First-principles data

1. RbBaAs (P63/mmc): WC volume per atom 34 A^3/atom
2. zinc-blende ZnSe (F-43m, cubic), (110)-plane biaxial strain: -2%: PET-MAD-S 1.6 (machine-learned potential) volume per atom 22 A^3/atom; vs experimental value: unstrained ZnSe (F-43m): volume = 22.55 Å³/atom (diffraction)
3. Sr2SnGaSi (Pm, monoclinic): PBEsol volume per atom 27 A^3/atom
4. YAl3O6 (R3, rhombohedral), uniaxial [0001] strain of +0.75%: BLYP volume per atom 10 A^3/atom